Calculated properties

MgAg₂GeSe₄ (space group I-4, #82)
functional: vdW-DF3-opt1
volume: 25.2 Å³ per atom

ZnMoN₂ (space group P6₃mc, #186)
functional: DFT-HSE06
volume: 10.4 Å³ per atom

monoclinic GaTe (space group C2/m)
functional: DFT (LDA)
volume: 28.3 Å³ per atom
lab value: volume = 29.94 Å³/atom (diffraction)

Nb₃W₂Mo (space group P2/m, #10), +0.75% uniaxial strain along [001]
functional: PET-OMat-S (machine-learned potential)
volume: 17.1 Å³ per atom